DFT results

Compound	Symmetry	experimental value	Functional	Remark	Atomic volume [Å3/atom]
Sn3Ge5	P-43m	-	MACE-MPA-0 (machine-learned potential)	-	27
hexalithium uranate	R$\bar{3}$m, #166	volume 11.35 Å³/atom (diffraction)	PET-OMat-S (machine-learned potential)	-	12
RbAgO2	Cmcm	-	MACE-MPA-0+D3(BJ) (machine-learned potential)	doubtful: it relaxed to a cell whose proportions differ from the given one's by over 8%	20
Ag1 Al1 S4 Zn2	I$\bar{4}$2m, #121	-	r²SCAN	-	20
Sr2Pd2Zn3	C2/m	-	GGA-PBEsol	-	21
Mn1 Ni6 Sn1	Fm$\bar{3}$m, #225	-	r²SCAN	-	12
Al1 Bi1 Ni2 Ti2	I$\bar{4}$2d, #122	-	r²SCAN	-	17
O6 Sc3 Y1	Pmn2$_1$, #31	-	GGA-PBEsol	-	11
Pt1 S1 Se1	Cm, #8	-	HSE06+D3(BJ)	-	18
iridium diphosphide	P2$_1$/c, #14	-	N12	-	15
ordered Sn$_{0.4}$Ge$_{0.6}$Se$_{0.4}$Te$_{0.6}$	R3m, #160	-	r²SCAN	-	28
Ga1 Pt1 Ti1	P6$_3$/mmc, #194	-	r²SCAN	-	15